When zirconium silicate in No. 216 (-1% (110) biaxial strain) is calculated with SevenNet-0 (machine-learned potential) (remark: without LO-TO splitting), the ω_max(Γ) is 1053 1/cm. In experiments on unstrained ZrSiO4 (zircon, tetragonal, I41/amd), the highest zone-centre phonon is 1008 cm⁻¹ (Raman spectroscopy).

We ran PET-OMat-S (machine-learned potential) on A15 AuTa₃ and found that its volume is 17.9 A^3/atom. Measurements on it find a volume of 17.78 Å³/atom (diffraction).

When alpha-magnesium bismuthide is calculated with PBE+D3(BJ), the E_f is -0.21 eV per atom. As measured, it has a formation enthalpy of -36.5 kcal/mol, or -0.317 eV/atom.

When Ba₂O₆SnTi in No. 123 (at p = 4 GPa) is calculated with rigid-ion Morse (force field), the volume is 13.1 A^3/atom.

When Sn3Pb3Si2 in Pmm2 is calculated with DFT-PBEsol, the density ρ is 6.526 g/cm^3, the mean nearest-neighbour distance is 2.738 Å, the lattice constant a is 4.412 Å, the length of lattice vector b is 4.507 Å, the c-axis length is 13.23 Å and the average Pb-site bond length (4 nearest neighbors) is 2.898 Å.

When Co₃Ga₂Sn₂ in No. 8 is calculated with DFT-PBE, the volume is 16.4 A^3/atom.

When HfMgZr₂ in No. 25 is calculated with SCAN, the DOS near EF (about ±0.2 eV) is 1.067 states/eV per atom.

We ran revPBE on Pt₂Sn₃ in No. 194 and found that its DOS near EF (about ±0.2 eV) is 0.323 states/eV per atom.

We ran DFT-r2SCAN on GaGe₃ in No. 225 (remark: doubtful) and found that its DOS near EF (about ±0.2 eV) is 0.528 states/eV per atom and its average Fermi velocity is 10.71 10⁵ m/s.

When Al₂O₆SrZr in No. 155 (at p = 12 GPa) is calculated with PET-MAD-S 1.6 (machine-learned potential), the volume is 9.6 A^3/atom.

We ran DFT-PBEsol on HgTe in F-43m (+0.8% uniaxial strain along [001]) and found that its min. optical phonon freq. at Γ (imag. as negative) is 108.6 1/cm.

We ran DFT-PBEsol on magnesium metastannate in No. 12 and found that its lattice constant a is 12.68 Å, its length of lattice vector b is 3.227 Å, its c-axis length is 6.244 Å, its density ρ is 5.150 g/cm^3, its mean nearest-neighbour distance is 1.964 Å and its β (conventional cell) is 105.4 °.

When AlIn₂Sb₃ in No. 156 is calculated with DFT-PBE (remark: without LO-TO splitting), the ω_max(Γ) is 299 1/cm.

When Bi₄GeTe₇ in No. 164 (+3% equibiaxial strain in (0001), other strain components zero) is calculated with DFT (LDA), the calculated band gap is 0.34 eV. In experiments on unstrained Bi4GeTe7 (P-3m1), the band gap is 0.22 eV (0 K, intrinsic conductivity against temperature).

We ran DFT-r2SCAN on Cs₂GeI₆Sn in No. 83 (remark: doubtful: the gap is so narrow that the bands may be inverted) and found that its effective mass of electrons is 0.08 m0.

We ran PET-MAD-S 1.6 (machine-learned potential) on Al₂LaLuO₆ in No. 155 (+2.4% (0001) biaxial strain) and found that its energy difference ΔE with respect to the unstrained lattice is 16.89 meV per atom and its ⟨σ∥⟩ (tension positive) is 10.45 GPa.